First-principles data

Calculations on Mg3ZnSi2O8 in P-3m1 with PBEsol yield a long-wavelength refractive index (mean over directions) of 1.772 and a birefringence (extraordinary less ordinary index) of -0.030.
Calculations on Cd2 Se1 Te1 in P4/mmm, #123 with HSE06 yield a calculated band gap of 0.00 eV.
Calculations on Ca1 Cd2 O4 Rb2 in C2/m, #12 with MACE-MPA-0+D3(BJ) (machine-learned potential) yield a lowest optical phonon at the zone centre (negative if imaginary) of 65.94 cm⁻¹.
With PBEsol, we obtain for Ge1 Ni1 Ti1 in P$\bar{6}$m2, #187 a density of states within about 0.2 eV of the Fermi level of 0.688 states/eV per atom, a mean Fermi velocity of 2.926 10⁵ m/s, a shear modulus (Hill average) of 84.84 GPa, a Young's modulus (Hill average) of 218.2 GPa, an elastic constant C11 of 324.9 GPa and an elastic constant C12 of 144.8 GPa.
With SevenNet-l3i5 (machine-learned potential), we obtain for Au2 Bi2 Cs1 K3 in Pm, #6 (remark: doubtful: it relaxed to a cell whose proportions differ from the given one's by over 8%) an elastic Debye temperature of 83.85 K.
Calculations on Cd1 Mg1 S1 Te3 Zn2 in Pm, #6 with PBEsol yield a hole mass (harmonic mean over directions) of 0.232 m_e, a shear modulus (Hill average) of 18.38 GPa, a Young's modulus (Hill average) of 48.88 GPa, a highest zone-centre vibration of the computed cell of 331.2 cm⁻¹, an energy of mixing from MgZn3STe3 and MgCd3STe3 in the Pm structure of -15.15 meV/atom and a Poisson's ratio (Hill average) of 0.330.
Measurements on FeGe (P213) find a volume of 12.89 Å³/atom (diffraction). Calculations on FeGe in Pm-3m with TPSS yield a volume of 11.8 Å³ per atom.
With SevenNet-0 (machine-learned potential), we obtain for C2 Ta3 Ti1 in P3m1, #156 a volume of 13.8 Å³ per atom.